With r2SCAN+rVV10, we obtain for rhombohedral Bi (R-3m) a density of states within about 0.2 eV of the Fermi energy of 0.067 states/eV per atom.
With PBEsol, we obtain for Co4P4SeS3 (R3) a formation energy per atom of -0.66 eV per atom.
Calculations on V3Li (Cmmm) with PBEsol yield a density of states within about 0.2 eV of the Fermi energy of 1.074 states/eV per atom, an average band velocity magnitude at E_F of 2.950 10⁵ m/s, a ħω_p (directional average) of 5.128 eV and a ρ × λ (directional average) of 7.391 10⁻¹⁶ Ω m².
With PBEsol, we obtain for Mg3Al2Se6 (R3) an elastic stiffness constant C33 of 67.56 GPa, an elastic stiffness constant C44 of 13.96 GPa, a Poisson's ratio (Voigt–Reuss–Hill average) of 0.306, a longitudinal wave velocity of the polycrystalline aggregate of 3.900 km s⁻¹, a polycrystalline shear wave velocity of 2.061 km s⁻¹ and a Debye temperature from elastic constants of 231.3 K.
Calculations on monoclinic Nb6C5 with r2SCAN yield a cell parameter a of 5.492 angstrom, a unit cell dimension b of 9.490 angstrom, a lattice parameter c of 5.479 angstrom, a crystal density of 7.626 g/cm^3, a mean nearest-neighbour distance of 2.145 angstrom and a conventional unit-cell parameter β of 109.7 °. Experiment gives it a = 5.447, b = 9.435, c = 5.447 Å (diffraction, on the paper's own axes).
With PET-OMAD-S (machine-learned potential), we obtain for trigonal YSc4InN6 (P3m1, trigonal) a softest optical mode frequency at q = 0 (negative if unstable) of 86.89 1/cm, a lattice thermal conductivity (κ_xx + κ_yy + κ_zz)/3 at 300 K of 10.42 W/m-K, a κ_lat ⊥ c at 300 K of 11.45 W/m-K, a lattice thermal conductivity parallel to c (300 K) of 8.339 W/m-K and an average κ_L at 300 K (isotopically pure) of 10.42 W/m-K.
With DSH, we obtain for triclinic ordered CaAs0.25P2.75 (P1, triclinic) a computed direct gap E_g,dir of 2.120 eV.
Calculations on trigonal ordered In0.5Ga0.5P0.25Sb0.75 (P3m1, trigonal) (+1.6% uniaxial strain along [0001]) with PET-OMAD-S (machine-learned potential) yield a cell volume per atom of 29.5 A^3/atom.
With PBEsol, we obtain for tetragonal Al4CN2O (I-42m, tetragonal) (at 6 GPa) a softest optical mode frequency at q = 0 (negative if unstable) of 300.4 1/cm, a lattice thermal conductivity (κ_xx + κ_yy + κ_zz)/3 at 300 K of 115.1 W/m-K, a κ_lat ⊥ c at 300 K of 116.4 W/m-K, a lattice thermal conductivity parallel to c (300 K) of 112.5 W/m-K and an average κ_L at 300 K (isotopically pure) of 115.3 W/m-K.
With r2SCAN+rVV10, we obtain for orthorhombic TaCo5 (Cmmm, orthorhombic) a net magnetization of 1.07 μB/atom.
Calculations on tetragonal TaGa2Al (I4/mmm, tetragonal) with PBEsol yield a density of states within about 0.2 eV of the Fermi energy of 0.189 states/eV per atom, an average band velocity magnitude at E_F of 3.409 10⁵ m/s, a G_Hill of 96.66 GPa, a Young's modulus E in the Hill approximation of 235.3 GPa, an elastic stiffness constant C11 of 256.8 GPa and an elastic stiffness constant C12 of 93.78 GPa.
Calculations on hexagonal Ta2ZrN3 (P-62c, hexagonal) with PBEsol yield a K_0 of 286 GPa.
With PBEsol, we obtain for LaNi3Zn2 (Cmmm) (remark: without LO-TO splitting) an ω_max(Γ) of 273 1/cm.
Calculations on LuNbAl4 (F-43m) with PBEsol+U yield a cell volume per atom of 17.1 A^3/atom.
Calculations on hexagonal BaRu (P6_3/mmc, hexagonal) with LAK yield a formation energy per atom of 0.32 eV per atom.
With vdW-DF, we obtain for zincblende CoN (at 9 GPa) a cell volume per atom of 9.7 A^3/atom.